## tetragonal Be2SnPbAs4 (I-4), P = 2 GPa
HSE06 hybrid DFT results
cell length a: 5.582 Å
c: 11.25 Å
density: 6.099 g/cc
average distance from each atom to its closest neighbor: 2.340 Å
smallest first-neighbour distance of beryllium: 2.241 Å
distance from beryllium to the furthest atom in its first coordination sphere: 2.252 Å

## monoclinic CuP2MoSe6 (C2)
r2SCAN+rVV10 results
cell length a: 6.257 Å
b lattice parameter: 10.92 Å
c: 6.963 Å
density: 5.068 g/cc
average distance from each atom to its closest neighbor: 2.276 Å

## monoclinic Sc2SSe2 (C2/m)
r2SCAN meta-GGA results
cell length a: 6.529 Å
b lattice parameter: 11.46 Å
c: 6.492 Å
density: 4.005 g/cc
average distance from each atom to its closest neighbor: 2.622 Å
β angle of the conventional unit cell: 107.2 °

## monoclinic Ga2SSe2 (Cc)
DFT (PBEsol) results
cell length a: 11.45 Å
b lattice parameter: 6.555 Å
c: 7.315 Å
density: 4.647 g/cc
β angle of the conventional unit cell: 120.9 °

## trigonal Ta4V6GeSi (P-3m1), under biaxial strain of +1% in the (0001) plane
r2SCAN meta-GGA results
cell length a: 4.996 Å
c: 8.296 Å
density: 10.47 g/cc
average distance from each atom to its closest neighbor: 2.607 Å
smallest first-neighbour distance of vanadium: 2.415 Å
distance from vanadium to the furthest atom in its first coordination sphere: 2.581 Å

## rhombohedral ordered AlP0.8Sb0.2 (R3m), uniaxially strained by -0.75% along [0001]
HSE06 hybrid DFT results
cell length a: 3.966 Å
c: 48.34 Å
density: 2.878 g/cc
average distance from each atom to its closest neighbor: 2.384 Å
smallest first-neighbour distance of phosphorus: 2.354 Å
distance from phosphorus to the furthest atom in its first coordination sphere: 2.405 Å

## monoclinic Ba2Ag2ZrSe4S (Cm)
DFT (PBEsol) results
cell length a: 13.24 Å
b lattice parameter: 4.068 Å
c: 10.74 Å
density: 6.107 g/cc
average distance from each atom to its closest neighbor: 2.728 Å
β angle of the conventional unit cell: 119.1 °

## tetragonal Fe7Sn (I4/mmm)
r2SCAN meta-GGA results
cell length a: 4.140 Å
c: 11.89 Å
density: 8.307 g/cc
average distance from each atom to its closest neighbor: 2.511 Å

## monoclinic C5H8NO3PS (P2_1/c), P = 4.5 GPa
r2SCAN+D3(BJ) results
cell length a: 7.246 Å
b lattice parameter: 10.26 Å
c: 8.770 Å
density: 1.969 g/cc
average distance from each atom to its closest neighbor: 1.153 Å
smallest first-neighbour distance of oxygen: 1.013 Å

## monoclinic CoNi7Si2Ge2 (Pm)
r2SCAN meta-GGA results
cell length a: 5.062 Å
b lattice parameter: 3.701 Å
c: 7.104 Å
density: 8.376 g/cc
average distance from each atom to its closest neighbor: 2.319 Å
β angle of the conventional unit cell: 90.39 °

## trigonal Sc2GeTe (P3m1)
r2SCAN meta-GGA results
cell length a: 4.011 Å
c: 13.67 Å
density: 5.061 g/cc
average distance from each atom to its closest neighbor: 2.809 Å

## monoclinic C12H6Se6 (C2/c)
r2SCAN+D3(BJ) results
cell length a: 23.98 Å
b lattice parameter: 10.57 Å
c: 5.735 Å
density: 2.854 g/cc
average distance from each atom to its closest neighbor: 1.360 Å
β angle of the conventional unit cell: 93.05 °
measured: a = 24.64, b = 11.077, c = 5.64 Å (single crystal, 295.02 K, single-crystal X-ray diffraction, on the paper's own axes)

## trigonal Nb3MoSe2Te6 (P3m1)
r2SCAN+rVV10 results
cell length a: 3.592 Å
c: 27.48 Å
density: 7.020 g/cc
average distance from each atom to its closest neighbor: 2.733 Å
smallest first-neighbour distance of tellurium: 2.729 Å
distance from tellurium to the furthest atom in its first coordination sphere: 2.788 Å

## cubic CrRh3 (Pm-3m), uniaxially strained by +2.4% along [111]
r2SCAN meta-GGA results
cell length a: 3.811 Å
density: 10.83 g/cc
average distance from each atom to its closest neighbor: 2.670 Å
smallest first-neighbour distance of chromium: 2.670 Å
distance from chromium to the furthest atom in its first coordination sphere: 2.720 Å
strain averaged over the two transverse directions: -0.393 %

## AsCl3 (R-3), at 1.5 GPa
HSE06+D3 results
cell length a: 6.361 Å
c: 18.94 Å
density: 2.721 g/cc
average distance from each atom to its closest neighbor: 2.190 Å
smallest first-neighbour distance of arsenic: 2.190 Å
distance from arsenic to the furthest atom in its first coordination sphere: 2.190 Å

## hexagonal MgWN2 (P6_3/mmc), under biaxial strain of -1% in the (0001) plane
HSE06 hybrid DFT results
cell length a: 2.871 Å
c: 10.58 Å
density: 10.39 g/cc
average distance from each atom to its closest neighbor: 2.112 Å
smallest first-neighbour distance of magnesium: 2.136 Å
distance from magnesium to the furthest atom in its first coordination sphere: 2.136 Å
measured: unstrained MgWN2 (P63/mmc): a = 2.911, c = 10.586 Å (laboratory powder XRD)

## rhombohedral LaLuAsBi (R3m), under biaxial strain of +3% in the (0001) plane
r2SCAN meta-GGA results
cell length a: 4.489 Å
c: 20.97 Å
density: 8.139 g/cc
average distance from each atom to its closest neighbor: 3.055 Å
smallest first-neighbour distance of bismuth: 3.122 Å
distance from bismuth to the furthest atom in its first coordination sphere: 3.298 Å

## orthorhombic LiSb3O4Br2 (Amm2), under biaxial strain of -1% in the (100) plane
HSE06 hybrid DFT results
cell length a: 5.338 Å
b lattice parameter: 5.283 Å
c: 12.26 Å
density: 5.727 g/cc
average distance from each atom to its closest neighbor: 2.335 Å
smallest first-neighbour distance of bromine: 3.259 Å

## MoPSb (Cmc21), -1.6% biaxial strain in the (100) plane
r2SCAN meta-GGA results
cell length a: 3.312 Å
b lattice parameter: 11.85 Å
c: 5.377 Å
density: 7.827 g/cc
average distance from each atom to its closest neighbor: 2.494 Å
smallest first-neighbour distance of antimony: 2.496 Å

## monoclinic ordered Sr0.5Ca0.5P2 (C2)
r2SCAN meta-GGA results
cell length a: 6.776 Å
b lattice parameter: 5.496 Å
c: 7.564 Å
density: 3.097 g/cc
average distance from each atom to its closest neighbor: 2.437 Å
β angle of the conventional unit cell: 106.7 °

## monoclinic Sr2Cu2ZrSe5 (C2/m), uniaxially strained by +3% along [010]
r2SCAN meta-GGA results
cell length a: 13.45 Å
b lattice parameter: 4.167 Å
c: 9.470 Å
density: 5.491 g/cc
average distance from each atom to its closest neighbor: 2.580 Å
smallest first-neighbour distance of copper: 2.405 Å

## stibivanite-2M (Sb2VO5), spin polarization neglected
r2SCAN meta-GGA results
cell length a: 18.06 Å
b lattice parameter: 4.830 Å
c: 5.400 Å
density: 5.300 g/cc
average distance from each atom to its closest neighbor: 1.893 Å
measured: Sb2VO5 (stibivanite, C2/c): density = 5.12 g/cm³; Sb2VO5 (C2/c): a = 17.989, b = 4.792, c = 5.5 Å (single crystal, single-crystal X-ray diffraction, on the paper's own axes)

## hexagonal HfZrCu2Ga2 (P-6m2), uniaxially strained by +1% along [0001]
r2SCAN meta-GGA results
cell length a: 4.178 Å
c: 12.93 Å
density: 9.108 g/cc
average distance from each atom to its closest neighbor: 2.565 Å
smallest first-neighbour distance of copper: 2.412 Å
distance from copper to the furthest atom in its first coordination sphere: 2.417 Å

## cubic UNi4In (F-43m)
DFT (PBEsol) results
cell length a: 6.920 Å
density: 11.78 g/cc
average distance from each atom to its closest neighbor: 2.578 Å
measured: a = 6.89 Å (UNi5 type)